orthorhombic C3Si2Zr (space group Imm2, #44), -2.4% (100) biaxial strain by HSE06 -> longest Zr–X distance (X = first-shell neighbor) 2.177 Å, strain along the (100) plane normal 1.144 %
hexagonal B4ScTi (space group P6/mmm, #191), (1+1) SL by PBEsol -> bulk modulus K 230 GPa
trigonal CdMg2Te6Zn3 (space group P3m1, #156), +1.6% (0001) biaxial strain by r2SCAN (remark: without LO-TO splitting) -> highest Γ-point phonon frequency 282 cm-1
monoclinic Br4HfI2Ru (space group C2/m, #12) by r2SCAN+D3(BJ) (remark: doubtful) -> hole effective mass mh* harmonically averaged over directions 6.197 m_e
orthorhombic Ru5V (space group Cmmm, #65) by PBEsol -> Debye temperature ΘD from the average sound velocity 520.1 K
LaRh2SiAs (space group I4mm) by PBEsol (remark: without LO-TO splitting) -> highest Γ-point phonon frequency 340 cm-1
tetragonal AuHf4Ir (space group P4/mmm, #123) by PET-OMat-S (machine-learned potential) -> V/N 19.8 Å^3/atom
scheelite-type LuO4V (space group I41/a, #88), +1.2% (110) biaxial strain by r2SCAN-L -> V/N 11.6 Å^3/atom; vs measured: unstrained LuO4V (I41/amd): volume = 12.80 Å³/atom (298 K, diffraction)
hexagonal Ir2Mg3RhSi3 (space group P-62m, #189) by SG4 -> theoretical energy band gap 0.00 eV
rhombohedral Ag3Co3O4 (space group R-3m, #166) by PET-OMat-S (machine-learned potential) (remark: not the ground state; without LO-TO splitting) -> highest Γ-point phonon frequency 603 cm-1
tetragonal Hf4W (space group I4/m, #87) by PET-OMat-S (machine-learned potential) -> bulk modulus K 98 GPa
monoclinic Hg4SSeTe2 (space group Cm, #8) by Stillinger-Weber (force field) -> bulk modulus K 49 GPa